| Formula | Space group | Case | measured | Functional | Remark | Result |
|---|---|---|---|---|---|---|
| TaSi3C4 | R3m, no. 160 | - | - | LAK | - | electronic DOS in a window of about ±0.2 eV centered on the Fermi energy 0.296 states/eV per atom |
| AgCd2InS4 | I-42m, no. 121 | - | - | DFT (PBEsol) | - | harmonic mean of the directional hole effective masses 0.249 m_e; shear modulus (VRH average) 16.90 GPa; VRH-averaged elastic modulus E 46.48 GPa; elastic stiffness constant C11 74.73 GPa; elastic stiffness constant C12 56.14 GPa |
| Y3Zn2Si | P4/mmm, no. 123 | - | - | r2SCAN+SOC | - | cell volume per atom 22.3 Å^3/atom |
| Ga5Al3Sb2As6 | Amm2, no. 38 | - | - | PET-OMAD-S (machine-learned potential) | - | incompressibility 60 GPa |
| HfZrRh2As2 | R3m, no. 160 | at the lattice parameters of HfZrRh2Sb2 | - | GW (G₀W₀@r2SCAN) | - | calculated lowest direct band-gap energy E_dir 0.498 eV |
| Lu3MoO6 | R-3, no. 148 | - | - | DFT (PBEsol) | - | largest local magnetic moment (spin contribution) 1.621 μ_B |
| ZrMnCoGe | F-43m, no. 216 | at the lattice parameters of TiMnCoGe | - | DFT-LDA | doubtful: the gap is so narrow that the bands may be crossed or inverted | calculated lowest direct band-gap energy E_dir 0.061 eV |
| Mg2CdZn2O5 | R-3m, no. 166 | - | - | hybrid DFT (HSE06) | - | calculated energy gap 3.17 eV |
| MgZrN2 | R-3m, no. 166 | -2% biaxial strain parallel to (0001) | - | DFT (r2SCAN) | - | unit-cell edge length a 3.148 Å; c-axis length 15.48 Å; crystallographic density Dx 5.381 g/cm^3; mean nearest-neighbour (NN) spacing 2.216 Å; shortest Mg nearest-neighbour distance 2.256 Å; longest Mg–X distance (X = first-shell neighbor) 2.256 Å |
| MgLaAgAu | R3m, no. 160 | - | - | PET-MAD-S 1.6 (machine-learned potential) | - | E_f -0.55 eV per atom |
| MoZr2N | Immm, no. 71 | - | - | PBEsol+DMFT | - | largest persistent d-electron local moment in the paramagnet 0.163 μ_B; maximum short-time (τ = 0) d-shell moment 1.789 μ_B; quasiparticle mass enhancement 1.092 |
| MgSnO3 | P21/m, no. 11 | under uniaxial strain of -2.4% in the [010] direction, other dimensions fixed | - | hybrid DFT (HSE06) | without LO-TO splitting | highest Γ-point phonon frequency 748 1/cm |
| AuI | P-3m1, no. 164 | - | - | PET-MAD-S 1.6+D3(BJ) (machine-learned potential) | - | lowest optical phonon frequency at Γ (imaginary shown as negative) -47.74 1/cm |
| Pd3Cu5 | Cmmm | +0.8% uniaxial strain along [001] | - | DFT (PBEsol) | - | lowest optical phonon frequency at Γ (imaginary shown as negative) 73.34 1/cm |
| GaAl2BAs4 | R3m, no. 160 | - | - | r2SCAN+SOC | - | electron band mass 0.10 m_e |
| rock-salt PbSe | Fm-3m | - | volume = 28.45 Å³/atom (120 K, diffraction) | PET-OMAD-S (machine-learned potential) | - | cell volume per atom 28.4 Å^3/atom |
| LaYIrPd | F-43m | - | - | hybrid DFT (HSE06) | - | electronic DOS in a window of about ±0.2 eV centered on the Fermi energy 0.457 states/eV per atom; ⟨vF⟩ 7.076 10⁵ m/s |
| SiSTe | R-3m, no. 166 | -0.75% biaxial strain parallel to (0001) | - | rVV10 | - | electronic DOS in a window of about ±0.2 eV centered on the Fermi energy 0.415 states/eV per atom; elastic strain energy 1.197 meV/atom; ⟨σ∥⟩ (tension positive) -1.182 GPa |
| Mg4RhAg | P4/mmm | at 4.5 GPa | - | DFT (r2SCAN) | - | electronic DOS in a window of about ±0.2 eV centered on the Fermi energy 0.265 states/eV per atom |
| chalcopyrite CdSnAs2 | I-42d | - | - | HISS | - | cell volume per atom 27.8 Å^3/atom |
| Ti6AuPd | Pm-3, no. 200 | - | - | WC | - | electronic DOS in a window of about ±0.2 eV centered on the Fermi energy 1.214 states/eV per atom |
| MgRuO4Cl | C2/m | - | - | DFT (PBEsol) | - | E_f -1.24 eV per atom |
| Au2AlGaS4 | I-4, no. 82 | - | - | RS-DDH+SOC | - | calculated lowest direct band-gap energy E_dir 1.265 eV |
| CaLaPd | I4mm, no. 107 | - | - | DFT (PBEsol) | - | elastic stiffness constant C13 21.55 GPa; elastic stiffness constant C33 45.08 GPa; elastic stiffness constant C44 14.43 GPa; Drude plasma energy ħω_p averaged over directions 3.469 eV; ωp (basal plane) 3.608 eV; intraband plasma frequency ωp (E ∥ c) 3.174 eV |
| 2H-YCuO2 | P63/mmc | -0.8% uniaxial strain along [0001] | - | r2SCAN+D3(BJ)-ATM | - | εs 10.2 |
| Ca2YLuCo4Ge4 | C2/m, no. 12 | - | - | DFT (PBEsol) | - | incompressibility 87 GPa |
| Ca2Ag3Au3Ga4 | Imm2 | - | - | DFT (r2SCAN) | - | E_f -0.39 eV per atom |
| CdBi2HfO6 | R3, no. 146 | - | - | SevenNet-0 (machine-learned potential) | - | E_f -1.90 eV per atom |
| Zn2CdHgS3Se | Amm2 | - | - | DFT (r2SCAN) | - | cell volume per atom 23.2 Å^3/atom |
| MgYAu2Cd2 | P-3m1, no. 164 | - | - | HSE12s | without LO-TO splitting | highest Γ-point phonon frequency 226 1/cm |
| V3CN2 | Amm2, no. 38 | - | - | DFT-LDA | - | cell volume per atom 9.1 Å^3/atom |
| Fe3Al2Si | P4/mmm, no. 123 | - | - | DFT-LDA | doubtful: the result may owe much to the strain of another method's geometry | magnetic moment per atom 0.22 μB/atom |